DFT results

compound, space group, system, theory, remark, result, lab value
rutile SnO2, P42/mnm, -, LAK, without LO-TO splitting, highest zone-center phonon frequency 752 cm⁻¹, "highest zone-centre phonon 773 cm⁻¹ (rutile (cassiterite), Raman)"
boron sulfide-I, -, -, GGA-PBEsol, -, volume 20.7 Å³ per atom, volume 20.04 Å³/atom (diffraction)
L12 Zr₃Al, -, -, HSE06+D3, -, formation energy -0.31 eV per atom, -
rock salt tantalum nitride, -, -, HSEsol, -, volume 10.3 Å³ per atom, TaN (P6/mmm): volume 11.28 Å³/atom (diffraction)
MgO, Fm-3m, -, r2SCAN+D3, "of the electrons alone, at long wavelengths", refractive index 1.73; birefringence 0.000, refractive index 1.74 (mean index)
Pb3BiV3O12, Cc, on the r2SCAN structure, HSE06 with spin-orbit coupling, -, calculated least direct gap 3.54 eV, -
orthorhombic terbium manganite, -, -, SCAN, without LO-TO splitting, highest zone-center phonon frequency 645 cm⁻¹, "highest zone-centre phonon 612.2 cm⁻¹ (powder, polarized micro-Raman at room temperature)"
Tm₂S₃ (thulium(III) sulfide), Ia-3, r2SCAN-optimized structure, DD-RSH-CAM, 4f levels left out, calculated band gap 3.67 eV, Tm2S3 (cubic): band gap 2.43 eV
orthorhombic Ag₈GeS₆, -, -, GGA-PBEsol, it relaxed far from the starting structure, lattice constant a 14.929 Å; lattice constant b 7.358 Å; lattice constant c 10.469 Å, "a = 15.149, b = 7.476, c = 10.589 Å (diffraction, on the paper's own axes)"
rhombohedral Bi2Te3, R-3m, -, HSE06+D3, -, calculated least direct gap 0.63 eV, smallest direct gap 0.18 eV
GdPt, Pnma, -, B3LYP, -, formation energy -1.48 eV per atom, "formation enthalpy -218.6 kJ/mol, or -1.133 eV/atom (powder, direct synthesis calorimetry)"
YbAs (ytterbium arsenide), Fm-3m, -, rev-vdW-DF2, -, formation energy -1.19 eV per atom, formation enthalpy -61.8 kcal/mol (NaCl structure)